{"formula": "Ga4AlAs5", "sg": "I-4m2, tetragonal", "case": "with the lattice vectors of Ga4AlP5", "xc": "DFT (PBE)", "remark": "without LO-TO splitting", "highest Γ-point phonon frequency [cm⁻¹]": 417}
{"formula": "scheelite-type calcium selenate", "xc": "DFT (r2SCAN)", "remark": "without LO-TO splitting", "highest Γ-point phonon frequency [cm⁻¹]": 865}
{"formula": "K2BiNbO6", "sg": "P4/mmm", "xc": "SevenNet-0 (machine-learned potential)", "remark": "without LO-TO splitting", "highest Γ-point phonon frequency [cm⁻¹]": 616}
{"formula": "WMoN2", "sg": "P6_3/mmc, hexagonal", "xc": "PET-OMat-S (machine-learned potential)", "remark": "without LO-TO splitting", "highest Γ-point phonon frequency [cm⁻¹]": 572}
{"formula": "HfGeO4 (hafnium germanate)", "sg": "Cmmm, orthorhombic", "xc": "DFT-LDA", "remark": "without LO-TO splitting", "highest Γ-point phonon frequency [cm⁻¹]": 821}
{"formula": "Ca2AlSb", "sg": "Amm2", "xc": "PET-OMAD-S (machine-learned potential)", "remark": "without LO-TO splitting", "highest Γ-point phonon frequency [cm⁻¹]": 254}
{"formula": "TaMoN2", "sg": "P4/mmm", "xc": "DFT-LDA", "remark": "without LO-TO splitting", "highest Γ-point phonon frequency [cm⁻¹]": 490}
{"formula": "TiAl2", "sg": "Cmmm", "case": "-3.6% biaxial strain in the (001) plane, other dimensions held", "xc": "DFT (PBE)", "remark": "without LO-TO splitting", "highest Γ-point phonon frequency [cm⁻¹]": 389}
{"formula": "MgSnN2", "sg": "R3m", "case": "at 5 GPa", "xc": "DFT (PBE)", "remark": "without LO-TO splitting", "highest Γ-point phonon frequency [cm⁻¹]": 666}
{"formula": "Na3As-type sodium antimonide", "xc": "PBEsol+D4", "remark": "without LO-TO splitting", "highest Γ-point phonon frequency [cm⁻¹]": 202}
{"formula": "MoCoAl4", "sg": "R-3m, rhombohedral", "xc": "EAM (force field)", "remark": "doubtful: it relaxed to a cell whose proportions differ from the given one's by over 8%; without LO-TO splitting", "highest Γ-point phonon frequency [cm⁻¹]": 262}
{"formula": "rock-salt barium telluride", "case": "+2.4% [001] uniaxial strain", "xc": "DFT (PBEsol)", "remark": "without LO-TO splitting", "highest Γ-point phonon frequency [cm⁻¹]": 99}
{"formula": "Sn2STe", "sg": "P4/mmm, tetragonal", "case": "at a pressure of 0.5 GPa", "xc": "RPBE", "remark": "without LO-TO splitting", "highest Γ-point phonon frequency [cm⁻¹]": 95}
{"formula": "CuO (cupric oxide)", "sg": "P4_2/mmc, tetragonal", "case": "uniaxially strained by +2.4% along [001], zero transverse strain", "xc": "CHGNet 0.3.0 (machine-learned potential)", "remark": "without LO-TO splitting", "highest Γ-point phonon frequency [cm⁻¹]": 351, "observed": "unstrained CuO (monoclinic (tenorite), C2/c): highest zone-centre phonon = 625 cm⁻¹ (powder, 300 K, Raman spectroscopy)"}
{"formula": "ScAgI4", "sg": "P2/m, monoclinic", "xc": "DFT-LDA", "remark": "without LO-TO splitting", "highest Γ-point phonon frequency [cm⁻¹]": 239}
{"formula": "Cu4SSe", "sg": "Amm2, orthorhombic", "xc": "DFT (PBE)", "remark": "without LO-TO splitting", "highest Γ-point phonon frequency [cm⁻¹]": 369}
{"formula": "SiGe", "sg": "P3m1", "case": "at 2 GPa", "xc": "PET-MAD-S 1.6 (machine-learned potential)", "remark": "without LO-TO splitting", "highest Γ-point phonon frequency [cm⁻¹]": 498, "observed": "Si0.5Ge0.5 (diamond-type random alloy, Fd-3m): highest zone-centre phonon = 490 cm⁻¹ (film, 300 K, Raman scattering)"}
{"formula": "AgW", "sg": "Pm-3m, cubic", "xc": "DFT (r2SCAN)", "remark": "without LO-TO splitting", "highest Γ-point phonon frequency [cm⁻¹]": 160}
{"formula": "Sr2SiCO6", "sg": "R32", "case": "+2% biaxial strain in the (0001) plane", "xc": "DFT (PBE)", "remark": "without LO-TO splitting", "highest Γ-point phonon frequency [cm⁻¹]": 1336}
{"formula": "Mg4GeSiO8", "sg": "C2/m", "case": "on the lattice of Mg4SnSiO8", "xc": "DFT (PBE)", "remark": "without LO-TO splitting", "highest Γ-point phonon frequency [cm⁻¹]": 671}
{"formula": "Cd7ZnSe8", "sg": "P3m1, trigonal", "xc": "Stillinger-Weber (force field)", "remark": "without LO-TO splitting", "highest Γ-point phonon frequency [cm⁻¹]": 308}
{"formula": "SnSi7C8", "sg": "Pm, monoclinic", "xc": "PET-MAD-S 1.6 (machine-learned potential)", "remark": "without LO-TO splitting", "highest Γ-point phonon frequency [cm⁻¹]": 923}
{"formula": "SrAuAs", "sg": "P6_3/mmc, hexagonal", "case": "+1.5% (10-10) biaxial strain", "xc": "vdW-DF-C09", "remark": "without LO-TO splitting", "highest Γ-point phonon frequency [cm⁻¹]": 171}
{"formula": "AgLiTa2O6", "sg": "Cmmm", "xc": "DFT (PBE)", "remark": "without LO-TO splitting", "highest Γ-point phonon frequency [cm⁻¹]": 859}
{"formula": "TiMo", "sg": "Cmmm, orthorhombic", "case": "+1% [001] uniaxial strain", "xc": "EAM (force field)", "remark": "doubtful: it relaxed to a cell whose proportions differ from the given one's by over 8%; without LO-TO splitting", "highest Γ-point phonon frequency [cm⁻¹]": 285}
{"formula": "ZrMoSi2", "sg": "Pmm2, orthorhombic", "xc": "DFT (PBEsol)", "remark": "without LO-TO splitting", "highest Γ-point phonon frequency [cm⁻¹]": 404}
{"formula": "Mg3ZnO4", "sg": "Pm-3m, cubic", "case": "-1% (001) biaxial strain", "xc": "rigid-ion Morse (force field)", "remark": "without LO-TO splitting", "highest Γ-point phonon frequency [cm⁻¹]": 670}
{"formula": "HgSnCO", "sg": "R3m, rhombohedral", "case": "[1-100], [0001] shear strain component = +1.8%", "xc": "DFT (PBE)", "remark": "without LO-TO splitting", "highest Γ-point phonon frequency [cm⁻¹]": 568}
{"formula": "TiMoRu2", "sg": "P4/mmm, tetragonal", "xc": "DFT (PBEsol)", "remark": "without LO-TO splitting", "highest Γ-point phonon frequency [cm⁻¹]": 283}
{"formula": "InGaAs2", "sg": "P3m1, trigonal", "xc": "DFT (PBEsol)", "remark": "without LO-TO splitting", "highest Γ-point phonon frequency [cm⁻¹]": 243}
{"formula": "hexagonal diamond silicon", "sg": "P6_3/mmc, hexagonal", "case": "-0.75% (0001) biaxial strain", "xc": "DFT (PBEsol)", "remark": "without LO-TO splitting", "highest Γ-point phonon frequency [cm⁻¹]": 510, "observed": "unstrained Si (4-layer polytype, P63/mmc): highest zone-centre phonon = 516 cm⁻¹ (powder, Raman at room temperature)"}
{"formula": "Bi2Sb2S3Te3", "sg": "R3m, rhombohedral", "xc": "SevenNet-0+D3(BJ) (machine-learned potential)", "remark": "without LO-TO splitting", "highest Γ-point phonon frequency [cm⁻¹]": 226}